Simulation summary

According to DFT (PBE), MgZnO2 (P3m1) (P3m1 ordering, 33% unlike pairs) has a cell length a of 3.297 Å, a unit-cell parameter c of 15.63 Å, a density ρ of 4.120 g/cc and a mean nearest-neighbor separation of 1.995 Å.

At the DFT (PBE) level, Hf2Nb2CrN5 (I4/mmm) ((001) in-plane biaxial strain of +2.4%, no out-of-plane cell relaxation) shows a density of states within about 0.2 eV of the Fermi energy of 0.440 states/eV per atom, a spin polarisation in the vicinity of the Fermi level of 4.30 % and a maximum local spin moment of 2.291 Bohr magnetons.

At the mBJ level, In3AlSe4 (I-42m) (remark: doubtful: the k-points may have missed a band edge, or a crossing of bands) shows a computed E_g^dir of 0.453 eV.

According to SevenNet-l3i5 (machine-learned potential), HfSiO4 (F-43m) (biaxially strained by +2% in the (001) plane) has a cell volume per atom of 23.6 Å³/atom. As measured, unstrained HfSiO4 (I41/amd) has a volume of 10.73 Å³/atom (diffraction).

At the rSCAN level, CdI2-type MgI2 (P-3m1) (+2.25% shear strain between [1-100] and [11-20]) shows a computed band gap of 3.95 eV.

At the SevenNet-l3i5 (machine-learned potential) level, KLiBi2O6 (R32) (cell parameters taken from KLiNb2O6) (remark: without LO-TO splitting) shows a highest-frequency Γ mode without LO–TO splitting of 743 cm⁻¹.

According to MACE-MPA-0 (machine-learned potential), Fe2CoNi (P4/mmm) (remark: doubtful: it relaxed to a cell whose proportions differ from the given one's by over 8%) has a heat of formation of 0.00 eV per atom.

At the DFT (PBE) level, Y3ScIn4Ga4N12 (P3m1) shows an orientationally averaged effective hole mass (harmonic average) of 0.706 m₀.

At the GFN1-xTB (tight binding) level, 2H-SiC (initial structure: wurtzite) shows a cell volume per atom of 11.3 Å³/atom. Measurements on it find a volume of 10.34 Å³/atom (diffraction).

At the DFT (PBE) level, B2 YRh (Pm-3m) shows a polycrystalline longitudinal elastic wave velocity v_l of 4.416 km/s, an aggregate shear-wave velocity V_S of 2.082 km/s and a Θ_D (elastic) of 255.9 K.

At the r2SCAN meta-GGA level, Ge2SSe3 (C2) (remark: doubtful: it includes the strain energy of another functional's geometry) shows a heat of formation of -0.33 eV per atom.

At the DFT (PBE) level, Y2Pt2BiSb (R3m) shows a cell length a of 4.723 Å, a unit-cell parameter c of 23.15 Å, a density ρ of 10.01 g/cc and a mean nearest-neighbor separation of 2.858 Å.